Calculations on B2NP (P3m1) with DFT (r2SCAN) yield a me* of 0.41 m_0.
Calculations on monoclinic CdZnGa4O8 (C2/m) with DFT-PBE (remark: doubtful) yield a mh* (harmonic average over directions) of 1.665 m_0.
Calculations on monoclinic Y2ScInN4 (Cm) with PET-OMAD-S+D3(BJ) (machine-learned potential) yield a cell volume per atom of 12.8 Å^3/atom.
Calculations on cubic CrSe2 (Pa-3) with r2SCAN+rVV10 yield an enthalpy of formation of -0.60 eV per atom.
Calculations on cubic RuSi2 (Fm-3m) with PBEsol+SOC yield a density of states within about 0.2 eV of the Fermi energy of 0.726 states/eV per atom and a mean Fermi velocity ⟨vF⟩ of 5.682 10⁵ m/s.
Calculations on hexagonal ordered W0.5Mo0.5Te2 (P-6m2) with PBE+D3(BJ) yield a bulk modulus K of 48 GPa.
With DFT-PBEsol, we obtain for L12 LuPt3 an enthalpy of formation of -1.11 eV per atom.
With HSE06+D3(BJ), we obtain for rhombohedral Zn2AsI (R3m) a calculated band-gap energy of 1.18 eV.
With DFT-PBEsol, we obtain for hexagonal TiRuPb (P-62m) (at p = 2 GPa) a density of states within about 0.2 eV of the Fermi energy of 0.675 states/eV per atom.
Calculations on Cd6TeS2Se3 (C2) with DFT-PBE yield a mh* (harmonic average over directions) of 0.171 m_0.
With MACE-MPA-0+D3(BJ) (machine-learned potential), we obtain for orthorhombic Ba3HfTi2O9 (Amm2) a cell volume per atom of 13.7 Å^3/atom.
Calculations on tetragonal ordered PbSn0.5Ge0.5 (P-4m2) (-3% [110] uniaxial strain) with DFT (r2SCAN) yield an a-axis lattice constant of 4.590 Å, a unit-cell edge length c of 6.648 Å, a crystal density of 7.187 g cm⁻³, a mean distance to the closest neighbouring atom of 2.804 Å, a shortest center-to-vertex distance in the Sn coordination polyhedron of 2.897 Å and a largest Sn–ligand distance in the first coordination shell of 2.897 Å.
Calculations on trigonal AlYO3 (P3m1) (at p = 2 GPa) with vdW-DF-cx yield a cell volume per atom of 11.5 Å^3/atom. As measured, AlYO3 (P63/mmc) at ambient pressure has a volume of 12.34 Å³/atom (diffraction).
Calculations on hexagonal TiMoSe2Te2 (P-6m2) with DFT (LDA) yield a cell volume per atom of 22.4 Å^3/atom.
With DFT (r2SCAN), we obtain for monoclinic ordered Mg0.5Zn0.5O (Cm) (remark: doubtful: it includes the strain energy of another functional's geometry) an enthalpy of formation of -2.24 eV per atom.
With DFT-PBE, we obtain for W2MoO9 (Cmmm) (+1% uniaxial strain along [100]) a largest Mo–ligand distance in the first coordination shell of 1.914 Å and an average transverse strain of -0.135 %.
Calculations on a 2D sheet of HfS2 with DFT (r2SCAN) yield an average in-plane Young's modulus of the sheet of 85.70 N/m.
With DFT-PBEsol, we obtain for tetragonal Pd4Se (P-421c) ((001)-plane biaxial strain: -0.5%) a cell volume per atom of 15.4 Å^3/atom.
Calculations on cubic perovskite KNbO3 with DFT (r2SCAN) (remark: doubtful: it includes the strain energy of another functional's geometry) yield an enthalpy of formation of -2.68 eV per atom. When KNbO3 (orthorhombic perovskite, Amm2) is measured, the formation enthalpy is -1336 kJ/mol (powder, 298 K, oxide melt solution calorimetry with thermochemical cycle).
With DFT-PBEsol, we obtain for monoclinic ordered Ge0.75Si0.25O2 (C2/m) (sheared by +2.25% between the [100] and [010] axes) a mh* (harmonic average over directions) of 1.281 m_0, an energy difference ΔE with respect to the unstrained lattice of 2.278 meV/atom and a stress in shear of 3.620 GPa.
With HSE06@PBE, we obtain for monoclinic ordered In0.25Ga0.75Se (Cm) ((100)-plane biaxial strain: +1.6%) a calculated band-gap energy of 1.02 eV.
Calculations on a sheet of Ga4Te2SeS (+2% uniaxial strain along a shortest lattice vector, other dimensions held) with GLLB-SC yield a calculated lowest direct band-gap energy E_dir of 2.518 eV.
Calculations on tetragonal BaYAu2O5 (P4/mmm) with DFT-PBE yield a crystal density of 8.108 g cm⁻³, a mean distance to the closest neighbouring atom of 2.257 Å, an a-axis lattice constant of 4.045 Å, a unit-cell edge length c of 8.763 Å and a mean distance between the gold site and the 5 closest atoms of 2.168 Å.
Calculations on hexagonal WPtTe4 (P-6m2) (at p = 4 GPa) with DFT (r2SCAN) yield a density of states within about 0.2 eV of the Fermi energy of 0.332 states/eV per atom.
Calculations on Mn2TeSe (R-3m) with PET-OMat-S (machine-learned potential) yield a cell volume per atom of 21.6 Å^3/atom.
Calculations on rhombohedral MgSiN2 (R3m) with DFT (LDA) yield a cell volume per atom of 10.7 Å^3/atom.
Calculations on hexagonal Ni4SiO7 (P63) with PBE+U yield a cell volume per atom of 10.2 Å^3/atom.
Calculations on cubic CrIn2O4 (Fd-3m) with MACE-MPA-0 (machine-learned potential) (remark: not the ground state) yield a bulk modulus K of 112 GPa.
Calculations on hexagonal KSr2AsF2 (P-6m2) (at p = 2 GPa) with hybrid DFT (HSE06) yield a calculated band-gap energy of 0.00 eV.
Calculations on rhombohedral NiAgPt2 (R-3m) (at the lattice parameters of NiAgCu2) with DFT-PBEsol yield a mean distance to the closest neighbouring atom of 2.513 Å and a mean distance between the platinum site and the 12 closest atoms of 2.609 Å.
With AM05, we obtain for GeSi7C8 (P3m1) (remark: doubtful: it includes the strain energy of another functional's geometry) an enthalpy of formation of -0.17 eV per atom.
Calculations on cubic K4TiSe4 (P-43m) with DFT-PBEsol yield an elastic modulus C44 of 6.95 GPa.